AuHfPd4 in F-43m | HSE | calculated electronic band gap: 0.00 eV
AlNb2V3 in R-3m | PET-OMat-S (machine-learned potential) (remark: without LO-TO splitting) | top zone-centre optical mode: 442 1/cm
IrMoSi in Imma | MACE-MPA-0 (machine-learned potential) | formation energy from the elements: -0.26 eV atom⁻¹
Ba5In in P4/mmm | TASK | DOS near EF (about ±0.2 eV): 1.111 states/eV per atom
A15 AuV3 | r2SCAN+SOC | cell volume per atom: 14.1 Å³ per atom [experiment: AuV3 (Pm-3m): volume = 15.57 Å³/atom (diffraction)]
AgCuRb2Se4Zn2 in C2/m | DFT-LDA | CBM effective mass: 0.22 m₀
GaZr3 in Pm-3n | MACE-MPA-0 (machine-learned potential) | formation energy from the elements: -0.33 eV atom⁻¹
As2K2PbSn in P3m1 | PET-OMat-S (machine-learned potential) | lowest zone-center optical phonon frequency (negative if imaginary): 28.55 1/cm